{"compound": "In4P2AsSb", "space_group": "R3m", "method": "MACE-MPA-0 (machine-learned potential)", "G_VRH [GPa]": 20.51, "Young's modulus E in the Hill approximation [GPa]": 54.55, "elastic tensor component C11 [GPa]": 87.33, "elastic tensor component C12 [GPa]": 39.21, "elastic tensor component C13 [GPa]": 34.23, "elastic tensor component C33 [GPa]": 89.99}
{"compound": "NbIr6Ge6", "space_group": "P6/mmm", "method": "DFT-PBE", "computed band gap E_g [eV]": 0.00}
{"compound": "TiSn2S3Se3", "space_group": "Cm", "method": "hybrid DFT (HSE06)", "computed band gap E_g [eV]": 0.75}
{"compound": "Au2In", "space_group": "P63/mmc", "method": "LAK", "electronic density of states near the Fermi level (within about 0.2 eV) [states/eV per atom]": 0.237}
{"compound": "dimolybdenum nitride (Mo2N)", "space_group": "P-31m", "method": "DFT-PBEsol", "electronic density of states near the Fermi level (within about 0.2 eV) [states/eV per atom]": 0.629}
{"compound": "LiAg2H6", "space_group": "P321", "method": "DFT-PBEsol", "volume [A^3/atom]": 8.9}
{"compound": "rutile vanadium(IV) oxide", "space_group": "P42/mnm", "method": "DFT (r2SCAN)", "remark": "doubtful", "lattice parameter a [Å]": 4.569, "unit cell dimension c [Å]": 2.774, "mass density [g/cm^3]": 4.757, "average distance from each atom to its closest neighbor [Å]": 1.903, "shortest O nearest-neighbour distance [Å]": 1.903, "maximum first-shell O–neighbour separation r_max [Å]": 1.927, "experiment": "a = 4.54 Å (rutile, X-ray diffraction), density 4.65 g/cm³ (C4 (rutile type))"}
{"compound": "Ru5Si3", "space_group": "Pbam", "system": "-1.2% uniaxial strain along [001]", "method": "DFT (LDA)", "lattice parameter a [Å]": 5.214, "unit-cell edge length b [Å]": 9.762, "unit cell dimension c [Å]": 3.947, "mass density [g/cm^3]": 9.747, "average distance from each atom to its closest neighbor [Å]": 2.406, "shortest Si nearest-neighbour distance [Å]": 2.365}
{"compound": "copper scandium oxide (CuScO2)", "space_group": "P4/mmm", "method": "DFT-PBE", "formation energy per atom [eV/atom]": -1.78}
{"compound": "rock-salt CdTe", "space_group": "Fm-3m", "method": "WC", "volume [A^3/atom]": 26.8, "experiment": "CdTe (F-43m): volume 34.01 Å³/atom (diffraction)"}
{"compound": "Cu", "space_group": "Fm-3m", "method": "DFT-PBEsol", "electronic density of states near the Fermi level (within about 0.2 eV) [states/eV per atom]": 0.296, "mean Fermi velocity ⟨v_F⟩ [10⁵ m/s]": 10.98, "G_VRH [GPa]": 59.24, "Young's modulus E in the Hill approximation [GPa]": 158.8, "Poisson's ratio (Hill)": 0.341, "polycrystalline P-wave velocity [km/s]": 5.131, "experiment": "shear modulus 48 GPa (fcc), Young's modulus 120 GPa (hard drawn), Poisson's ratio 0.34 (isotropic), longitudinal speed of sound 4759 m/s (293 K)"}
{"compound": "PtNiAlAs", "space_group": "Pmn21", "method": "MACE-MPA-0 (machine-learned potential)", "volume [A^3/atom]": 15.2}
{"compound": "Mg3Al2SnO8", "space_group": "Cm", "method": "HSE03", "computed band gap E_g [eV]": 4.43}
{"compound": "Y2PtZn", "space_group": "P4/mmm", "system": "-0.5% biaxial strain in the (001) plane", "method": "PW91", "electronic density of states near the Fermi level (within about 0.2 eV) [states/eV per atom]": 0.596, "mean Fermi velocity ⟨v_F⟩ [10⁵ m/s]": 4.452}
{"compound": "Sn5SiGe6", "space_group": "P31m", "system": "-1% biaxial strain in the (0001) plane", "method": "DFT-PBE", "strain energy [meV atom⁻¹]": 1.799, "mean in-plane stress (negative in compression) [GPa]": -1.127}
{"compound": "Re2CoSi", "space_group": "F-43m", "method": "PET-OMat-S (machine-learned potential)", "lowest zone-centre optic mode frequency (negative when imaginary) [1/cm]": 160.2}